Crystal; Symmetry; Case; Theory; Remark; Result; expt.
Zn4Ta2O9; P-3c1, trigonal; at 300 K; r2SCAN; -; "lattice thermal conductivity κL in the a direction 2.8 W/(m·K); lattice contribution to the b-axis thermal conductivity 2.8 W/(m·K); phonon thermal conductivity parallel to c 3.1 W/(m·K)"; -
Cs2TeO3; P321, trigonal; -; r²SCAN+rVV10 and r²SCAN; -; "largest longitudinal component of the piezoelectric stress tensor in any direction 0.29 C/m²; maximum longitudinal piezoelectric coefficient d33* 19.5 pC/N; hydrostatic charge coefficient dh (absolute value) 0.0 pC/N; maximum longitudinal piezoelectric voltage coefficient 225 mV m/N; highest electromechanical coupling constant K² (thickness mode) 2.8 %; largest thickness-shear coupling k² 13.1 %"; -
Li3AuS2; Ibam; electrons; r²SCAN + SOC; -; "maximum PF/τ at 300 K 5.4 ×10¹⁰ W/(m K² s); maximum PF/τ at 600 K 15 ×10¹⁰ W/(m K² s); maximum PF/τ at 900 K 25 ×10¹⁰ W/(m K² s)"; -
ordered Mg0.5Hg0.25Zn0.25S; I-42m, tetragonal; p-type carriers; r²SCAN + SOC; -; "maximum PF/τ at 300 K 21 ×10¹⁰ W/(m K² s); maximum PF/τ at 600 K 55 ×10¹⁰ W/(m K² s); maximum PF/τ at 900 K 77 ×10¹⁰ W/(m K² s)"; -
Ba2TbSbO6; Fm-3m, cubic; conduction electrons; r²SCAN + SOC; -; "maximum PF/τ at 300 K 7.4 ×10¹⁰ W/(m K² s); maximum PF/τ at 600 K 25 ×10¹⁰ W/(m K² s); maximum PF/τ at 900 K 48 ×10¹⁰ W/(m K² s)"; -
Rb3TiF7; P4/mbm, tetragonal; -; r2SCAN; -; static εr 9.8; -
KC3O4N3; C2/m, monoclinic; conduction electrons; HSE06 + SOC; -; "maximum PF/τ at 300 K 6.8 ×10¹⁰ W/(m K² s); maximum PF/τ at 600 K 15 ×10¹⁰ W/(m K² s); maximum PF/τ at 900 K 18 ×10¹⁰ W/(m K² s)"; -
Zn2P2O7; P-1, triclinic; -; r2SCAN; has imaginary modes; "softest phonon mode frequency (negative if unstable) -33 1/cm; upper limit of the phonon spectrum 1240 1/cm; frequency of the uppermost LO branch as q → 0 1240 1/cm"; -
ScInF6; R-3, rhombohedral; -; r2SCAN; -; volume per atom 15.3 A^3/atom; -
matlockite-type BaIF; -; -; HSE06; -; "ε∞ 3.47; index of refraction (n) 1.86; birefringence 0.040; sub-bandgap reflectance 0.091; optical polarizability 9.21 Å³ per formula unit"; -
wolframite-type NiMoO4; P2/c, monoclinic; -; HSE06; -; "ε∞ 5.53; index of refraction (n) 2.35; birefringence 0.185; sub-bandgap reflectance 0.163; optical polarizability 9.15 Å³ per formula unit"; -
LaNi2P2; I4/mmm, tetragonal; -; r2SCAN; -; "one-dimensional rms displacement of La atoms at 0 K 0.035 Å; one-dimensional rms displacement of Ni atoms at 0 K 0.047 Å; one-dimensional rms displacement of P atoms at 0 K 0.050 Å"; -
reidite (ZrSiO4); I41/a; at 600 K; r2SCAN; -; "κL 7.9 W/(m·K); isotopically pure lattice thermal conductivity 8.0 W/(m·K); κL at 100 nm grain size 6.1 W/(m·K); thermal diffusivity of the lattice 2.1 mm²/s; volumetric specific heat at constant volume 3.70 MJ/(m³ K); heat-capacity-weighted anharmonic linewidth (% of frequency) 1.9"; -
In2GeTe6; C2/c; -; HSE06; -; "ε∞ 9.86; index of refraction (n) 3.14; birefringence 0.810; sub-bandgap reflectance 0.267; optical polarizability 60.4 Å³ per formula unit"; -
CaSn(BO3)2; R-3; -; r2SCAN; -; "ε∞ 3.09; ionic permittivity 5.45; index of refraction (n) 1.76; birefringence 0.121; sub-bandgap reflectance 0.076; optical polarizability 10.8 Å³ per formula unit"; refractive index = 1.66 (at 589 nm, along c, mineral optical data), size of the birefringence = 0.118 (nordenskioldine)
Ca2Rh5B4; Fmmm; -; r2SCAN; -; "zero-point volume expansion 0.61 % of volume; average atomic volume at 300 K 13.76 A^3/atom; density ρ at T = 300 K 7.00 g/cm^3; bulk modulus K0 in the static approximation 169 GPa; B(0 K) 165 GPa; B(300 K) 162 GPa"; volume = 13.54 Å³/atom (diffraction)
Ca2PdF6; Cmce; -; r²SCAN + SOC; "The undoped crystal's own electrons and holes change the coefficient by 10 μV/K or more up to 10¹⁸ per cm³ at 900 K, and the second set's often at heavier doping and lower temperature too. Those values hang on the gap, and on giving electrons and holes the same relaxation time. r2SCAN usually makes a gap too narrow. HSE06 gives these bands a gap of 3.76 eV; The holes are so heavy that they may hop rather than move in bands, which the calculation assumes"; intrinsic Seebeck coefficient at 900 K -734 μV/K; -
LaNiB3O7; Cmme, orthorhombic; -; r²SCAN+U; -; "one-dimensional rms displacement of La atoms at 298 K 0.065 Å; one-dimensional rms displacement of Ni atoms at 298 K 0.058 Å; one-dimensional rms displacement of B atoms at 298 K 0.059 Å; one-dimensional rms displacement of O atoms at 298 K 0.063 Å"; -
SrCaMgAsP; Cmc21, orthorhombic; -; r²SCAN+rVV10 and r²SCAN; -; "largest thickness-shear coupling k² 9.5 %; largest effective e31 of a substrate-clamped film 0.91 C/m²; (e31,f²/ε)_max 5.8 GPa"; -
BaFeTeO6; P312, trigonal; -; r²SCAN+U and HSE06; -; "elastic constant C11 185 GPa; elastic constant C12 89.9 GPa; elastic constant C13 51.2 GPa; elastic constant C33 114 GPa; elastic constant C44 30.9 GPa; elastic constant C15 -20.1 GPa"; -
Heusler LuPd2In; -; -; r2SCAN; -; "pressure derivative of the highest mode frequency 2.9 cm-1/GPa; Grüneisen parameter of the highest-frequency mode 2.60; minimum phonon Gruneisen parameter with a low-frequency cutoff of 50 cm-1 2.0; B0 123 GPa"; -
CaCu3Cr2Sb2O12; Pn-3, cubic; -; r²SCAN+U and HSE06; -; highest polar LO phonon frequency 748 1/cm; -
BaAg2SnSe2S2; C2, monoclinic; -; r²SCAN+rVV10 and r²SCAN; -; "elastic constant C44 18.8 GPa; elastic constant C55 20.6 GPa; elastic constant C66 15.9 GPa; elastic constant C15 -9.8 GPa; elastic constant C25 -7.9 GPa; elastic constant C35 -11.0 GPa"; -
LuCuW2O8; P2/c, monoclinic; -; HSE06; -; "ε∞ 5.13; index of refraction (n) 2.27; birefringence 0.273; sub-bandgap reflectance 0.150; optical polarizability 19.8 Å³ per formula unit"; -